- PdSnSe (P2_13, No. 198): MACE-MPA-0 (machine-learned potential) shear modulus (Hill average) 25.41 GPa, Young's modulus (Hill average) 68.00 GPa, elastic constant C11 105.7 GPa, elastic constant C12 52.01 GPa, elastic constant C44 24.49 GPa, Poisson's ratio (Hill average) 0.338
- ZnS (zinc monosulfide) (P6_3mc, No. 186), in the unit cell of ZnSe: PBE0@PBE calculated smallest direct gap 3.409 eV [experiment: unstrained ZnS (2H, P63mc): band gap 3.91 eV (2 K, gap at Gamma)]
- LiBaMn2F11 (I4/mcm, No. 140): PBE+U magnetic moment 0.40 μB/atom
- GaAlN2 (R3m, No. 160): PBE bulk modulus 183 GPa
- CoNi3O4 (Cmmm, No. 65), uniaxially strained by +1% along [001]: PBE volume 9.5 Å³/atom
- NaFeW2O8 (sodium iron double tungstate) (P2/c, No. 13): r2SCAN largest spin moment on one atom 4.140 μB [experiment: ordered moment 4.5 μB (single crystal, for Fe, 1.6 K, single-crystal neutron diffraction)]
- Ga2PSb (Cm, No. 8), in the unit cell of In2PSb: LDA calculated band gap 0.00 eV
- Hf2Zr2SnS10 (P-3m1, No. 164): PBEsol hole mass (harmonic mean over directions) 0.670 m_e
- GaAlO3 (Cm, No. 8), (100) in-plane biaxial strain of +1%: PBE calculated band gap 2.91 eV [experiment: GaAlO3 (alloy, R-3c): band gap 6.45 eV (film, XPS energy-loss onset)]
- MgZn3O4 (I-42m, No. 121), (001) in-plane biaxial strain of +0.75%: PBE strain normal to the (001) plane -1.114 %
- Al2B4N3P3 (Cm), -3% biaxial strain in the (001) plane: PBE+D3(BJ) lattice constant a 13.60 Å, lattice constant b 2.787 Å, lattice constant c 8.666 Å, density 2.665 g/cm³, mean distance to the nearest neighbour 1.630 Å, shortest distance from P to its first shell of neighbours 1.752 Å
- BaSrTi2O6 (BST 50/50) (P4/mmm, No. 123), (100) in-plane biaxial strain of +1.2%: PBE volume 12.9 Å³/atom